Compound	Symmetry	System	Functional	Remark	Result	observed
ordered Mg0.5Zn0.5O	R-3m	[11-20] axis strained uniaxially by -0.5%	PBEsol	-	total energy per atom referenced to zero strain 0.216 meV atom⁻¹; uniaxial stress (tension positive) -1.259 GPa	-
WMo2ReS8	Pmm2	[001] axis strained uniaxially by +0.75%	GFN1-xTB (tight binding)	doubtful: it relaxed to a cell whose proportions differ from the given one's by over 8%	mean atomic volume 18 Å3/atom	-
MgGeSb2	Pna2_1	under biaxial strain of +1% in the (001) plane	PBEsol	-	mean atomic volume 32 Å3/atom	-
TiO2	P4_2/nmc	at the lattice parameters of HfO2	GW (G₀W₀@PBE)	-	calculated smallest valence-to-conduction band gap at the same k-point 3.235 eV	unstrained TiO2 (anatase, I41/amd): smallest direct gap = 3.98 eV (experiment quoted from earlier work)
Ni3SeO6	R3	-	PBE+U	not the ground state	magnetic moment 0.6 μ_B/atom	-
rock-salt GaP	Fm-3m	-	SevenNet-l3i5 (machine-learned potential)	-	mean atomic volume 17 Å3/atom	GaP (F-43m): volume = 20.24 Å³/atom (diffraction)
Al4AsSb3	R3m	-	PBEsol	without LO-TO splitting	highest phonon wavenumber at q = 0 (without LO–TO splitting) 353 1/cm	-
WTaFe2	Fm-3m	-	PBEsol	-	mean density of states in a window of roughly ±0.2 eV centred on EF 0.883 states/eV per atom; mean carrier speed at the Fermi energy 3.088 10⁵ m/s; spin polarization ratio near the Fermi energy 58.35 %; VRH shear modulus G 60.20 GPa; Young's modulus (Voigt–Reuss–Hill average) 167.7 GPa; stiffness matrix element C11 318.4 GPa	-
Si2GeO6	C222	at 10 GPa	PBE	-	mean atomic volume 14 Å3/atom	-
Mg5ZnO6	Cmmm	-	PBEsol	without LO-TO splitting	highest phonon wavenumber at q = 0 (without LO–TO splitting) 562 1/cm	-
CsMgBi	P4/nmm	-	r2SCAN	-	stiffness matrix element C13 9.69 GPa; stiffness matrix element C33 22.90 GPa; stiffness matrix element C44 6.27 GPa; Poisson's ratio (Voigt–Reuss–Hill average) 0.242; longitudinal acoustic velocity (polycrystalline average) 2.447 km s⁻¹; vt (polycrystal) 1.427 km s⁻¹	-
ordered Sn0.2Ge0.1Si0.7	R3m	under biaxial strain of +3% in the (0001) plane	PET-OMAD-S (machine-learned potential)	-	total energy per atom referenced to zero strain 18.05 meV atom⁻¹; mean in-plane stress (negative in compression) 4.012 GPa	-